{"formula": "PbSnO2", "sg": "Pma2", "case": "+1% biaxial strain in the (001) plane", "xc": "rev-vdW-DF2", "average volume per atom [Å^3/atom]": 19.1}
{"formula": "hexagonal niobium molybdenum sulfide NbMoS4", "sg": "No. 187", "case": "uniaxial strain ∥ [1-100]: +1%", "xc": "PBE+D3(BJ)", "lattice parameter along the a axis [Å]": 3.244, "c [Å]": 11.95, "mass per unit volume [g/cm³]": 4.865, "average nearest-neighbor distance ⟨d_NN⟩ [Å]": 2.432, "shortest S nearest-neighbour distance [Å]": 2.414, "maximum first-shell S–neighbour separation r_max [Å]": 2.455}
{"formula": "L11 CoPt", "case": "uniaxial strain ∥ [0001]: -1.5%", "xc": "PBEsol", "average volume per atom [Å^3/atom]": 12.9, "expt.": "unstrained CoPt (P4/mmm): volume = 13.34 Å³/atom (diffraction)"}
{"formula": "MnFePt3Ni3", "sg": "P-4m2", "xc": "WC", "near-Fermi-level density of states (DOS, window half-width ≈ 0.2 eV) [states/eV per atom]": 0.800, "spin polarization near E_F [%]": -17.24, "maximum site-projected spin moment [Bohr magnetons]": 3.308}
{"formula": "trigonal RhRu2Ag intermetallic", "sg": "No. 156", "xc": "AM05", "formation energy from the elements [eV atom⁻¹]": 0.17}
{"formula": "ScInN2", "sg": "P4/mmm", "case": "-1.5% uniaxial strain along [100]", "xc": "PBEsol", "average volume per atom [Å^3/atom]": 11.8}
{"formula": "rhombohedral strontium indium cobalt oxide Sr3InCoO6", "sg": "No. 167", "xc": "r²SCAN", "maximum site-projected spin moment [Bohr magnetons]": 0.000}
{"formula": "monoclinic CSi3", "sg": "No. 6", "xc": "LDA", "calculated band-gap energy [eV]": 0.00}
{"formula": "In2AsSb", "sg": "P3m1", "case": "+3% uniaxial strain along [0001]", "xc": "PBE", "lattice parameter along the a axis [Å]": 4.484, "c [Å]": 7.646, "mass per unit volume [g/cm³]": 5.317, "average nearest-neighbor distance ⟨d_NN⟩ [Å]": 2.750, "shortest As nearest-neighbour distance [Å]": 2.721, "maximum first-shell As–neighbour separation r_max [Å]": 2.737}
{"formula": "Ga4PAs2Sb", "sg": "P1", "case": "P1 order with 80% unlike pairs", "xc": "PBEsol", "mass per unit volume [g/cm³]": 5.169, "average nearest-neighbor distance ⟨d_NN⟩ [Å]": 2.431, "lattice parameter along the a axis [Å]": 6.998, "lattice parameter b [Å]": 8.086, "c [Å]": 8.087}
{"formula": "α-PbO2-type germanium dioxide", "xc": "PBEsol", "remark": "without LO-TO splitting", "highest optical phonon frequency at Γ [cm⁻¹]": 784, "expt.": "GeO2 (rutile, P42/mnm): highest zone-centre phonon = 870 cm⁻¹ (B2g Raman)"}
{"formula": "orthorhombic titanium tin oxide Ti2SnO6", "sg": "No. 21", "xc": "MACE-MPA-0+D3(BJ) (machine-learned potential)", "softest optical mode frequency at q = 0 (negative if unstable) [cm⁻¹]": -74.88}
{"formula": "AlCu", "sg": "R-3m", "xc": "MACE-MPA-0 (machine-learned potential)", "average volume per atom [Å^3/atom]": 13.7, "expt.": "AlCu (C2/m): volume = 14.03 Å³/atom (diffraction)"}
{"formula": "rhombohedral rhenium lithium chloride ReLi2Cl6", "sg": "No. 148", "xc": "rVV10", "remark": "not the ground state; doubtful", "average electron effective mass [mₑ]": 2.23}
{"formula": "tetragonal aluminum niobate", "sg": "No. 115", "case": "under 2 GPa", "xc": "mBJ", "calculated minimum direct energy gap [eV]": 2.921}
{"formula": "WMoTe4", "sg": "P-3m1", "xc": "PBEsol", "remark": "doubtful", "hole effective mass (harmonic mean over directions) [mₑ]": 1.397}
{"formula": "tetragonal Al2CuSn intermetallic", "sg": "No. 99", "xc": "PBEsol", "average volume per atom [Å^3/atom]": 17.3}
{"formula": "Nb2CN", "sg": "C2/m", "case": "+4.5% uniaxial strain along [100], other dimensions held", "xc": "r²SCAN", "calculated band-gap energy [eV]": 0.00}
{"formula": "hexagonal rubidium silver telluride Rb5AgTe3", "sg": "No. 189", "xc": "PBEsol", "formation energy from the elements [eV atom⁻¹]": -0.76}
{"formula": "hexagonal ordered Si0.5Sn0.5", "sg": "No. 194", "xc": "PBEsol", "near-Fermi-level density of states (DOS, window half-width ≈ 0.2 eV) [states/eV per atom]": 0.522, "average electron speed at the Fermi level [10⁵ m/s]": 10.55, "Voigt–Reuss–Hill shear modulus [GPa]": 24.74, "isotropic Young's modulus in the Voigt–Reuss–Hill (VRH) scheme [GPa]": 66.40, "relative energy vs. the Pmm2 polymorph [meV atom⁻¹]": 171.4, "Poisson's ratio from the Hill-averaged bulk and shear moduli": 0.342}
{"formula": "hexagonal Co6IrNi intermetallic", "sg": "No. 187", "xc": "r²SCAN", "near-Fermi-level density of states (DOS, window half-width ≈ 0.2 eV) [states/eV per atom]": 0.765, "spin polarization near E_F [%]": -58.20, "maximum site-projected spin moment [Bohr magnetons]": 1.881}
{"formula": "monoclinic CdPTe3", "sg": "No. 12", "case": "-1.5% (001) biaxial strain", "xc": "PBEsol+D3(BJ)", "calculated band-gap energy [eV]": 0.19}
{"formula": "NbMnB2", "sg": "Amm2", "case": "no spin", "xc": "PBEsol", "near-Fermi-level density of states (DOS, window half-width ≈ 0.4 eV) [states/eV per atom]": 0.875}
{"formula": "trigonal VWS3Se", "sg": "No. 156", "xc": "rev-vdW-DF2", "mass per unit volume [g/cm³]": 6.262, "average nearest-neighbor distance ⟨d_NN⟩ [Å]": 2.408, "lattice parameter along the a axis [Å]": 3.203, "c [Å]": 12.23, "⟨d_NN⟩ (V site, 6-fold coordination) [Å]": 2.363}
{"formula": "hexagonal gallium(II) sulfide", "sg": "No. 187", "case": "+3% biaxial strain in (0001), no Poisson relaxation", "xc": "PBE+D3(BJ)", "softest optical mode frequency at q = 0 (negative if unstable) [cm⁻¹]": 20.31}
{"formula": "Hf3TiO8", "sg": "I-42m", "xc": "PBEsol", "static k value": 47.6}
{"formula": "SnCdS2", "sg": "P4mm", "case": "on the lattice of SnZnS2", "xc": "rev-vdW-DF2", "remark": "doubtful", "near-Fermi-level density of states (DOS, window half-width ≈ 0.2 eV) [states/eV per atom]": 0.189}
{"formula": "hexagonal tantalum molybdenum nitride TaMo2N3", "sg": "No. 187", "xc": "r²SCAN", "formation energy from the elements [eV atom⁻¹]": -0.67}
{"formula": "AgGaSn", "sg": "I4mm", "case": "+1% biaxial strain in the (001) plane", "xc": "LDA", "near-Fermi-level density of states (DOS, window half-width ≈ 0.2 eV) [states/eV per atom]": 0.421}
{"formula": "MgZnS2", "sg": "P3m1", "xc": "PET-MAD-S 1.6 (machine-learned potential)", "formation energy from the elements [eV atom⁻¹]": -1.33}
{"formula": "orthorhombic gadolinium molybdenum carbide Gd2MoC2", "sg": "No. 62", "xc": "PBE+U", "average volume per atom [Å^3/atom]": 17.7}
{"formula": "tetragonal ordered Sn0.2Si0.8C", "sg": "No. 82", "xc": "r²SCAN", "average volume per atom [Å^3/atom]": 11.3}